Formula	Symmetry	Case	Method	Remark	ω_max(Γ) [1/cm]	measured
TiV2	Fd-3m	-	HSE	without LO-TO splitting	236	-
CSi6Sn	P-42m	-	MACE-MPA-0 (machine-learned potential)	without LO-TO splitting	464	-
RbKBr2F2	Cmcm	-1.5% biaxial strain in the (100) plane	r²SCAN	without LO-TO splitting	309	-
AcNa2S4Y	P2/m	pressurized to 3 GPa	r²SCAN	without LO-TO splitting	290	-
Sc3GaO6	Cmc21	at 12 GPa	r²SCAN	without LO-TO splitting	755	-
FeIr2Ta	I-4m2	-	r²SCAN	not the ground state; without LO-TO splitting	235	-
La2ZnGe	Fm-3m	-	SevenNet-l3i5 (machine-learned potential)	without LO-TO splitting	113	-
Ba5In	P4/mmm	+2.4% biaxial strain in the (100) plane	HSE12	without LO-TO splitting	76	-
B2Ga2O7Sr	R32	-	SevenNet-l3i5 (machine-learned potential)	without LO-TO splitting	1199	-
PbS4Si	I-4	-	GGA-PBEsol	without LO-TO splitting	527	-
TiRhAg2	I4/mmm	at 1.5 GPa	PET-OMat-S (machine-learned potential)	without LO-TO splitting	225	-
CoRh2Sb	I4/mmm	-	GGA-PBEsol	without LO-TO splitting	234	-
HgPdAu6	I4/mmm	-	r²SCAN	without LO-TO splitting	141	-
CoGe4Hf2TiV4	Amm2	pressurized to 15 GPa	GGA-PBEsol	without LO-TO splitting	384	-
InN3Sc2	Immm	pressurized to 15 GPa	GGA-PBEsol	without LO-TO splitting	597	-
AlLaSn	P-6m2	-	r²SCAN	without LO-TO splitting	309	-
H2PdZr2	I4/mmm	-	r²SCAN	without LO-TO splitting	1179	-
GaHfMgZn	Pmmm	-	HISS	without LO-TO splitting	304	-
6H-ZnS	P63mc	at 4.5 GPa	GGA-PBEsol	without LO-TO splitting	361	ZnS (F-43m) at ambient pressure: highest zone-centre phonon = 278 cm⁻¹ (at 16 K, by Raman scattering)
AlAuIn2O6	P-1	-	r²SCAN	without LO-TO splitting	696	-
LaNRh2Si2	I4/mmm	(100) in-plane biaxial strain of +4.5%	GGA-PBEsol	without LO-TO splitting	812	-
ordered Sn0.125Si0.875	P-4m2	(001) in-plane biaxial strain of +1.2%	r²SCAN	without LO-TO splitting	485	-
PdSe8SrV2	P-3	-	r²SCAN	without LO-TO splitting	397	-
AgCuGa2Te3S	Cm	-	r²SCAN	without LO-TO splitting	301	-
NiCuAg3	Cm	at 16 GPa	HSE	without LO-TO splitting	235	-
In2O7Ti2	C2/m	-3% biaxial strain in (001), no Poisson relaxation	r²SCAN	without LO-TO splitting	945	-
ordered Cd0.4Hg0.4Zn0.2S	I-4m2	(001) in-plane biaxial strain of -0.5%	r²SCAN	without LO-TO splitting	297	-
LaRuSn	P4/nmm	-	HSE	without LO-TO splitting	209	-
ordered Hf0.5Zr0.5VGe	I4mm	-	GGA-PBEsol	without LO-TO splitting	293	-
Cs2SrMnI2Br4	I4/mmm	-	r²SCAN	without LO-TO splitting	163	-
PdV5	P4/mmm	lattice parameters set to Ti5Pd values	HSE	without LO-TO splitting	289	-
ScYZn2	P4/mmm	-	HSEsol	without LO-TO splitting	199	-